DFT results

With SevenNet-0 (machine-learned potential), we obtain for Hg₃ZnS₂Te₂ (P3m1) a volume of 30.1 Å³/atom.

Calculations on 4H-GeC (P6₃mc) with r2SCAN+D3(BJ)-ATM yield a volume of 11.8 Å³/atom.

With r²SCAN, we obtain for Hf2TaTiCr8 (P-4m2) a volume of 14.0 Å³/atom.

Calculations on C₄H₇I₂NS₂ (Cc) (5 GPa) with rVV10 yield a volume of 12.2 Å³/atom. In experiments on C4H7I2NS2 (Cc) at ambient pressure, the volume is 15.58 Å³/atom (293 K, diffraction).